Simulation summary

Y₇Pd₂Se₂(010) surface (Imm2) (7.6 Å thick film) was studied in r2SCAN, where its surface energy γ equals 1.42 J/m².
Within WC, a nanosheet of InSbO₃ is found to have an ionization potential of 5.45 eV.
The neutral Va_Hf defect in Y₂HfP₃ (I4/mmm) (supercell size: 30 atoms, reference: pure elements) was studied in MS-PBEl (remark: doubtful: it includes the strain energy of another functional's geometry), where its defect formation enthalpy ΔH_f equals 3.26 eV.
Within MS0, the neutral Mnᵢ defect in Na₂CdMnCl₆ (R3) (30-atom simulation cell) is found to have a total spin moment per cell of 20 Bohr magnetons and a maximum local spin moment of 4.553 Bohr magnetons.
YAu₈Al₂(110) surface (C2/m) (12.1 Å thick film) was studied in HSE06, where its calculated band gap equals 0.00 eV.
Within HSE06, the neutral Oᵢ defect in BaIn₂O₄ (Fd3̄m) (28-atom simulation cell) is found to have a calculated widest gap in the density of states around E_F of 3.068 eV and a calculated occupied-unoccupied gap of 3.068 eV. When undoped BaIn2O4 (monoclinic, P21/c) is measured, the band gap is 2.8 eV (powder, diffuse reflectance).
Pb₃S₂Te(010) surface (C2/c) (6.5 Å thick film) was studied in PBEsol, where its calculated band gap equals 0.00 eV.
Within MACE-MPA-0 (machine-learned potential), the neutral Al_In defect in ordered In₀.₄Al₀.₆N (I4̄m2) (supercell size: 50 atoms, reference: pure elements) is found to have a defect formation enthalpy ΔH_f of -2.93 eV.
Within HSEsol, VMo₁₁(001) surface (Immm) (19.8 Å thick film) is found to have a calculated band gap of 0.00 eV.
Within PBEsol, the (110) surface of HfNbMn2 (P4/mmm) (6.5 Å film) is found to have a surface energy γ of 2.62 J/m².
ScCu₂AlGa₂ (Cccm) was studied in r²SCAN+SOC, where its heat of formation equals -0.35 eV per atom.
The Ba_Sr defect in SrScAs (I4/mmm) (sublattice concentration 1/10) was studied in PBEsol, where its near-Fermi-level density of states (DOS, window half-width ≈ 0.4 eV) equals 1.085 states/eV per atom.
IrCo₅ (Cm) was studied in PBEsol, where its cell volume per atom equals 11.1 Å3/atom.
Within LDA, the neutral Cr_La defect in LaCrF₆ (Fm3̄m) (supercell size: 32 atoms, reference: pure elements) (remark: doubtful: it includes the strain energy of another functional's geometry) is found to have a defect formation enthalpy ΔH_f of 9.63 eV.
Within HSE06, the Bi_V defect in MoVSe₃Te (P3m1) (sublattice concentration 1/4) is found to have a total spin moment per cell of 4.363 Bohr magnetons and a maximum local spin moment of 1.514 Bohr magnetons.
Within BEEF-vdW, GdScCu8Ga2 (P-4m2) is found to have a maximum local spin moment of 6.765 Bohr magnetons.
LaAu₂AgAl₂ (P3̄m1) was studied in r2SCAN, where its cell volume per atom equals 20.5 Å3/atom.
Within r2SCAN, Ca₂Ni₃P₄ (P4̄m2) is found to have a near-Fermi-level density of states (DOS, window half-width ≈ 0.4 eV) of 0.480 states/eV per atom.
The neutral Va_As defect in KAs₄O₆Br (P6/mmm) (36-atom simulation cell) was studied in HSE06 (remark: doubtful: the run may have ended in a false, metastable or unconverged electronic or spin state), where its calculated occupied-unoccupied gap equals 0.898 eV and its total spin moment per cell equals 3 Bohr magnetons.
LaCoPdP₂(110) surface (P4/nmm) (8.2 Å thick film) was studied in HSE12, where its work function equals 4.12 eV.
Within DD-RSH-CAM, ordered Hg₂NI₀.₇₅Cl₀.₂₅ (P3̄m1) is found to have a calculated band gap of 2.17 eV.
ReGaSi(110) surface (P4/nmm) (6.7 Å thick film) was studied in WC (remark: doubtful: it includes the strain energy of another functional's geometry), where its surface energy γ equals 2.15 J/m².
C substituting for O (next to 1 Ge) in Bi2Ge3O9 (P63/m) (1 in 18) was studied in r²SCAN+D3(BJ), where its total spin moment per cell equals 2 Bohr magnetons and its maximum local spin moment equals 1.070 Bohr magnetons.
A neutral Pb vacancy (site 2 of 3) in Pb3SnS2Se2 (Pmm2) (32-atom cell, from the pure elements) was studied in MACE-MPA-0 (machine-learned potential), where its defect formation enthalpy ΔH_f equals 1.33 eV.